Computed values

Crystal & Symmetry & Case & Method & Remark & Result & experimental value \\
\hline
Sr2Ge4Te5S & C2/m & - & LDA & - & effective mass of electrons 0.12 m₀ & - \\
A15 trivanadium silicide & - & -1% strain applied along the [110] axis & HSE06 & - & theoretical bandgap energy 0.0 eV & unstrained V3Si (Pm-3n): band gap 0 eV (a metal, no gap) \\
B3PAsSb & P3m1 & -0.75% biaxial strain in the (0001) plane & PBEsol & without LO-TO splitting & top zone-centre optical mode 781 cm^-1 & - \\
MgS2 & Pa-3 & -1% (001) biaxial strain & r2SCAN & - & wavenumber of the lowest-lying optical phonon at the Brillouin zone centre (negative if imaginary) 126.3 cm^-1; isotropic average of the lattice thermal conductivity tensor at room temperature 12.12 W/(m·K); Tr(κ_L)/3 at room temperature with zero isotopic mass variance 12.43 W/(m·K) & - \\
ThOHI & R-3m & - & HSE06+D3(BJ) & - & wavenumber of the lowest-lying optical phonon at the Brillouin zone centre (negative if imaginary) 53.31 cm^-1 & - \\
ZnPbP2 & I-42d & +3% (001) biaxial strain & PET-OMat-S+D3(BJ) (machine-learned potential) & - & wavenumber of the lowest-lying optical phonon at the Brillouin zone centre (negative if imaginary) 60.28 cm^-1 & - \\
MgY4Ga3 & P4/mmm & - & r2SCAN & - & ab-plane electron-phonon resistivity at room temperature 36.88 μΩ-cm; e-ph resistivity at room temperature (I ∥ c) 34.47 μΩ-cm; λ_ep 0.351; electronic mean free path ℓ at room temperature 6.388 nm & - \\
Ni2C & I4/mcm & under 8 GPa pressure & PBEsol & without LO-TO splitting & top zone-centre optical mode 426 cm^-1 & - \\